DFT results

| crystal | symmetry | case | experiment | method | remark | work function φ [eV] |
|---|---|---|---|---|---|---|
| TiSe | - | (100)-oriented film, ca. 10 Å thick | - | HSE06 | doubtful: this k-mesh is coarse for a metal | 4.8 |
| (110)-oriented Ti$_3$Mo$_4$ surface | C2/m, No. 12 | 4.2 Å thick | - | PBE | - | 4.3 |
| (0001)-oriented hcp Cs surface | - | 17.6 Å thick | Cs (Im-3m): work function 2.14 eV (thermionic) | PBE | - | 2.1 |
| Ta2GeSi3 | Amm2 | (010) surface, 7.0 Å film | - | PBEsol | - | 4.2 |
| NbSe2 | P63/mmc | sheet, 4 layers | NbSe2 (P63/mmc): work function 5.9 eV | r2SCAN | - | 5.7 |
| PtGe$_2$ | - | (100)-oriented film, ca. 12 Å thick | - | r2SCAN | - | 4.9 |
| trigonal Te | P3221 | (0001) surface, 4.0 Å film | Te (P3121): work function 4.95 eV | r2SCAN+rVV10 | - | 4.2 |
| Fe | Fm-3m | (001) surface, 13.6 Å film | Fe (Im-3m): work function 4.67 eV ((001) face) | LDA | doubtful | 4.7 |
| ordered Ta$_{0.5}$Nb$_{0.5}$ | - | (100)-oriented film, ~10 Å thick ({100} of the parent cubic lattice), outermost Nb replaced by Hf | - | PBEsol | - | 3.7 |
| InPN2 | P3m1 | sheet, 3 layers | - | PBE+D3(BJ) | doubtful | 4.8 |
| ScSb | - | (001) film, about 12 Å thick, with Y for the outermost Sc | - | PW91 | - | 4.1 |
| (11$\bar{2}$0)-oriented MgAg surface | R$\bar{3}$m, No. 166 | 7.5 Å thick | - | LDA | - | 4.0 |